DFT results

When AlGeAsO6 (P42nm) is calculated with r²SCAN, the calculated minimum direct band gap is 2.68 eV.
We ran HSE06 on Cu2Al2Te3Se (P222_1, #17) and found that its calculated minimum direct band gap is 2.08 eV, its density is 5.10 g cm⁻³ and its ΔE vs. competing phases is 13 meV/atom.
When La2MgGeO6 (R-3, #148) is calculated with r2SCAN+U, the calculated minimum direct band gap is 5.01 eV.
We ran HSE06 on BaHfSi3O9 (P63) and found that its calculated minimum direct band gap is 6.91 eV.
We ran HSE06 on LiWO3 (P2_1/c, #14) and found that its calculated minimum direct band gap is 1.94 eV and its bandgap calculated with spin–orbit coupling (SOC) is 1.87 eV.
We ran r²SCAN on CsKCa6Ge2As2 (P2/m, #10) and found that its calculated minimum direct band gap is 1.07 eV.
We ran HSE06 on RbSnSb (P6_3mc, #186) and found that its calculated minimum direct band gap is 0.69 eV and its bandgap calculated with spin–orbit coupling (SOC) is 0.54 eV.
When PtMo2O8 (P2/c, #13) is calculated with HSE06, the calculated minimum direct band gap is 2.52 eV, the density is 5.87 g cm⁻³ and the ΔE vs. competing phases is 99 meV/atom.
When Cs2SeS4 (C2, #5) is calculated with HSE06+D3, the calculated minimum direct band gap is 2.36 eV, the bandgap calculated with spin–orbit coupling (SOC) is 2.32 eV, the density is 3.32 g cm⁻³ and the ΔE vs. competing phases is 78 meV/atom.
We ran HSE06 on CdF2 (P4_2/mnm, #136) and found that its calculated minimum direct band gap is 4.97 eV. When CdF2 (Fm-3m) is measured, the smallest direct gap is 8.7 eV.
When CsBaI3 (Pnma) is calculated with HSE06, the calculated minimum direct band gap is 5.11 eV.
We ran HSE06 on Sr6Mn2TiGe3O18 (P3m1, #156) and found that its calculated minimum direct band gap is 2.86 eV.